compound, space group, theory, volume [Å³/atom], measured
δ-PbCsI3, "Pnma, No. 62", vdW-DF2, 50, "volume = 44.39 Å³/atom (293 K, diffraction)"
pyrite-type PtAs2, -, optB86b-vdW, 18, volume = 17.70 Å³/atom (diffraction)